Simulation summary

triclinic CuWO4 in P-1 / revTPSS / calculated least direct gap: 0.89 eV
dioptase (CuSiO3·H2O) / rVV10 / bulk modulus: 90 GPa
hexagonal Mn5Si3 in #193 / r2SCANh / formation energy: -0.23 eV per atom [lab value: formation enthalpy -48 kcal/mol (D88, 298 K)]
rutile magnesium fluoride / BEEF-vdW / lattice constant a: 4.736 Å / lattice constant c: 3.114 Å [lab value: a = 4.62, c = 3.05 Å (rutile)]
calcium metagermanate perovskite in #62 / PBE+D3 / volume: 10.6 Å³ per atom [lab value: volume 10.32 Å³/atom (diffraction)]
pyrite-type OsS2 in Pa-3 / HSE / volume: 14.7 Å³ per atom [lab value: volume 14.79 Å³/atom (diffraction)]
GdPd in #63 / RPBE / formation energy: -0.86 eV per atom [lab value: formation enthalpy -165 kJ/mol (by direct synthesis calorimetry)]
KBaB5O9 in #14, using the r²SCAN-relaxed structure / HSE / calculated band gap: 6.80 eV
Ba2CuTeO6 in C2/m / r2SCAN, harmonic (remark: without LO-TO splitting) / highest zone-center phonon frequency: 696 cm⁻¹
chalcopyrite magnesium silicon phosphide, using the r²SCAN-relaxed structure / G0W0 from r2SCAN / calculated band gap: 2.40 eV [lab value: band gap 2.34 eV (chalcopyrite, UV-vis-NIR transmittance)]
α-sodium hexafluoroaluminate / GGA-PBEsol / lattice constant a: 5.401 Å / lattice constant b: 5.615 Å / lattice constant c: 9.455 Å / cell angle β: 124.68 degrees [lab value: a = 5.414 Å (monoclinic alpha phase, 295 K, P21/n setting, diffraction, on the paper's own axes)]
BaGd2ZnO5 in #62 / GGA-PBEsol / formation energy: -2.91 eV per atom
beta-gallium oxide / BLYP / bulk modulus: 146 GPa [lab value: bulk modulus 182.6 GPa (single crystal, resonant ultrasound spectroscopy)]
ThMn12-type titanium beryllide / DFT-LDA / bulk modulus: 137 GPa [lab value: bulk modulus 123 GPa]
CaZn2 in #74 / optB86b-vdW / elastic constant C33: 71.8 GPa / elastic constant C44: 22.6 GPa / elastic constant C66: 17.0 GPa
rock-salt NaF in Fm-3m / r2SCAN+D4 / static dielectric constant: 4.6 [lab value: static permittivity 4.73 (4.2 K)]
Cr in Im-3m / PBE+D3 / lattice constant a: 2.832 Å [lab value: a = 2.885 Å (annealed, X-ray diffraction)]
orthorhombic yttrium fluoride in #62 / r²SCAN / formation energy: -4.49 eV per atom [lab value: formation enthalpy -1718.8 kJ/mol (298 K)]
NaAsS2 in #14 / revPBE+D3 / volume: 21.2 Å³ per atom [lab value: volume 23.13 Å³/atom (diffraction)]
FeSb2O4 in #135 / r2SCAN+U, harmonic (remark: without LO-TO splitting) / highest zone-center phonon frequency: 731 cm⁻¹ [lab value: highest zone-centre phonon 709 cm⁻¹ (polarised Raman)]
antifluorite lithium selenide in #225 / RPBE / lattice constant a: 6.089 Å [lab value: a = 6.017 Å (295 K)]
forsterite (magnesium orthosilicate) in #62 / MS2 / volume: 10.3 Å³ per atom [lab value: volume 10.34 Å³/atom (diffraction)]
CuNb3O8 in #14 / r²SCAN / lattice constant a: 7.523 Å / lattice constant b: 5.047 Å / lattice constant c: 15.314 Å / cell angle β: 107.35 degrees [lab value: a = 7.536 Å (powder X-ray diffraction, on the paper's own axes)]
cubic double perovskite barium magnesium tungstate / DFT-LDA (remark: the highest polar mode's) / TO phonon at Γ: 616 cm⁻¹